DFT results

[DFT-r2SCAN] manganese vanadium chromium oxide (Mn2V2CrO8) (space group Cmce): total magnetic moment per atom = 0.46 μB per atom
[rSCAN] Ti-Co compound TiCo (space group P4/nmm): total magnetic moment per atom = 0.67 μB per atom
[DFT-PBE] Y-Cr-Ga compound YCr2Ga3 (space group P6/mmm): total magnetic moment per atom = 0.00 μB per atom
[PBE+U] rubidium silver manganese fluoride (RbAgMnF6) (space group Imma): total magnetic moment per atom = 0.41 μB per atom
[DFT-PBE] Ni-Ag-In compound NiAgIn (space group P63/mmc), at the lattice parameters of NiCuIn: total magnetic moment per atom = 0.00 μB per atom
[DFT-PBE] Hf-Fe compound HfFe2 (space group Fd-3m), in the ferromagnetic phase: total magnetic moment per atom = 0.98 μB per atom; vs lab value: HfFe2 (Fd-3m): net moment = 1.12 μB/atom (at 4.2 K)
[DFT-PBE] delafossite AgNiO2 (space group R-3m), uniaxial [11-20] strain of -1.6%: total magnetic moment per atom = 0.23 μB per atom
[DFT-r2SCAN] KMnBi (space group P4/nmm): total magnetic moment per atom = 0.00 μB per atom
[DFT-PBE] Y-Cr-Co-Ga compound Y4CrCo2Ga16 (space group P4/mmm): total magnetic moment per atom = 0.06 μB per atom
[DFT-PBEsol] SnZrReSe6 (space group P3m1): total magnetic moment per atom = 0.10 μB per atom
[DFT-PBE] silver copper oxide (AgCuO4) (space group Imma), uniaxial [010] strain of -1%: total magnetic moment per atom = 0.02 μB per atom
[optB88-vdW] strontium titanium ruthenium oxide (Sr2TiRuO6) (space group I4/m): total magnetic moment per atom = 0.18 μB per atom